Calculated properties

MACE-MPA-0+D3(BJ) (machine-learned potential) run on rhombohedral Ag3 Br1 Se3 Te1 (R3m, rhombohedral), point defect As_Se, 1 out of 12 finished: substitutional energy = 0.71 eV
DFT-HSE06 run on monoclinic Au2 Pd6 Zr1 (C2/m, monoclinic), (100) surface, thickness t = 8.4 Å finished: electron work function = 4.69 eV
DFT-r2SCAN run on rhombohedral Ca3 Na1 O6 Ru1 (R-3c, rhombohedral), point defect Mn_Ru, 1 out of 4 (remark: not the ground state) finished: substitutional energy = -1.60 eV
DFT-r2SCAN run on monoclinic O8 P2 Sn1 Zn1 (C2/m, monoclinic) finished: a = 7.930 Å, b = 5.290 Å, c-axis length = 6.650 Å, density ρ = 4.460 g/cm3, avg. NN distance r_NN = 1.600 Å, mean nearest-neighbour (NN) distance of zinc for a coordination number of 6 = 2.163 Å
rev-vdW-DF2 run on tetragonal Nb4 Sn3 (I4/mmm, tetragonal) finished: density of electronic states g(E) within roughly 0.4 eV on either side of the Fermi level = 0.590 states/eV per atom
DFT-PBEsol run on Hf2VC3 (P-3m1), N substituting for C (next to 3 Hf and 3 V), 1 in 12 finished: density of electronic states g(E) within roughly 0.4 eV on either side of the Fermi level = 0.340 states/eV per atom
r2SCAN+rVV10 run on cubic Co2 Si1 Zn1 (Fm-3m, cubic), (110) surface, thickness t = 7.9 Å finished: electron work function = 5.08 eV
DFT-HSE06 run on rhombohedral Co7 Ru1 Si8 (R3, rhombohedral), neutral point defect V_Co (site 2 of 3), 32-atom supercell finished: density of electronic states g(E) within roughly 0.4 eV on either side of the Fermi level = 0.263 states/eV per atom
HSE03 run on monoclinic Pd1 Sr2 Zn5 (P21/m, monoclinic), point defect Ga_Zn (3-fold site), 1 out of 20 finished: density of electronic states g(E) within roughly 0.4 eV on either side of the Fermi level = 0.428 states/eV per atom
DFT-HSE06 run on tetragonal Pt1 Rh2 Sc3 (P4/mmm, tetragonal) (remark: doubtful: it includes the strain energy of another functional's geometry) finished: ΔE_f = -1.29 eV atom⁻¹
DFT-PBEsol run on monoclinic At5 Cs2 Li3 (C2/m, monoclinic), (010) surface, thickness t = 4.8 Å finished: calculated direct band gap = 3.551 eV
DFT-PBEsol run on monoclinic lutetium titanate (C2/m, monoclinic), neutral point defect V_O (3-fold site), 33-atom supercell, referenced to the pure elements finished: formation energy E_f = 6.25 eV
DFT-r2SCAN run on alpha-lithium magnesium nitride (F-43m, cubic), (110) surface, thickness t = 3.5 Å finished: E_vac − E_CBM = 1.97 eV
DFT-r2SCAN run on rhombohedral Al8 Hf3 W1 (R3m, rhombohedral), point defect Pb_Al (site 2 of 4), 1 out of 32 finished: substitutional energy = 2.85 eV
DFT-PBEsol run on orthorhombic Ni1 P1 S1 (Pca21, orthorhombic), (010) surface, thickness t = 11.0 Å finished: electron work function = 5.07 eV
SG4 run on tetragonal Ba2 O9 V5 (P4/mmm, tetragonal), point defect S_O (site 4 of 4), 1 out of 18 finished: density of electronic states g(E) within roughly 0.4 eV on either side of the Fermi level = 0.417 states/eV per atom
DFT-PBEsol run on tetragonal Cu1 Pd2 V1 (P4/mmm, tetragonal) finished: volume = 13.3 A^3/atom
sX-LDA run on GaAlPAs (P3m1), Si substituting for P, 1 in 9 finished: calculated maximum gap around the Fermi energy = 1.329 eV, highest spin moment of any atom = 0.058 μB
DFT-PBEsol run on In2Ga3Al3Sb8 (P1), neutral Al vacancy (site 1 of 3), 32-atom cell finished: calculated energy separation between the highest filled and lowest empty states = 0.000 eV
DFT-r2SCAN run on rhombohedral Ge2 Hf1 Zr1 (R-3m, rhombohedral), neutral point defect Hf_Zr, 28-atom supercell finished: mean radial shift ⟨Δr⟩ of the defect's first neighbours (negative if inward) = -0.014 Å, largest host-atom relaxation distance = 0.015 Å
DFT-PBEsol run on tetragonal Nb1 Pt2 (I4/mmm, tetragonal), (110) surface, thickness t = 7.2 Å finished: density of electronic states g(E) within roughly 0.2 eV on either side of the Fermi level = 0.622 states/eV per atom
DFT-HSE06 run on hexagonal Ga1 Mg3 (P-6m2, hexagonal), (11-20) surface, thickness t = 6.4 Å finished: calculated VBM–CBM gap = 0.00 eV
DFT-r2SCAN run on tetragonal Mo1 Ni1 Ti4 (P4/mmm, tetragonal) finished: density of electronic states g(E) within roughly 0.2 eV on either side of the Fermi level = 1.387 states/eV per atom
DFT-PBEsol run on tetragonal Ca1 Ru4 Y5 (P4/mmm, tetragonal), (110) surface, thickness t = 9.6 Å finished: surface energy per unit area = 1.37 J m-2
TPSS run on CdZn3Te4 (Pmm2), neutral Te vacancy (next to 2 Cd and 2 Zn), 32-atom cell, from the pure elements (remark: doubtful: it includes the strain energy of another functional's geometry) finished: formation energy E_f = 2.07 eV
DFT (LDA) run on tetragonal Co1 Mn1 Te2 (P-4m2, tetragonal) (remark: doubtful) finished: net magnetization = 0.54 μB per atom
DFT-r2SCAN run on HfCrAl4 (Pmma) finished: density of electronic states g(E) within roughly 0.4 eV on either side of the Fermi level = 0.426 states/eV per atom, degree of spin polarisation around E_F = -28.70 %, highest spin moment of any atom = 1.845 μB
DFT-PBEsol run on monoclinic Fe3 Si4 (C2/m, monoclinic) finished: density of electronic states g(E) within roughly 0.2 eV on either side of the Fermi level = 0.836 states/eV per atom, degree of spin polarisation around E_F = 0.58 %, modulus of rigidity (Hill average) = 83.73 GPa, VRH-averaged elastic modulus E = 218.2 GPa, highest spin moment of any atom = 0.349 μB, ν_H = 0.303
GW (G₀W₀@r2SCAN) run on WMoS4 (Cm) finished: calculated direct band gap = 2.156 eV [expt.: Mo0.5W0.5S2 (alloy, 2H, P63/mmc): smallest direct gap = 1.94 eV (80 K, reflectance spectroscopy)]
DFT-PBEsol run on Pb6SnSe4Te3 (Cm) finished: a = 7.616 Å, b = 4.403 Å, c-axis length = 25.30 Å
DFT-HSE06 run on monoclinic As1 Ga1 S2 Y4 (P2/m, monoclinic), point defect O_S (site 2 of 2), 1 out of 8 finished: density of electronic states g(E) within roughly 0.4 eV on either side of the Fermi level = 0.236 states/eV per atom
DFT-r2SCAN run on tetragonal Gd1 Ru1 Si1 (P4/nmm, tetragonal), (100) surface, thickness t = 6.3 Å (remark: doubtful: it includes the strain energy of another functional's geometry) finished: surface energy per unit area = 1.70 J m-2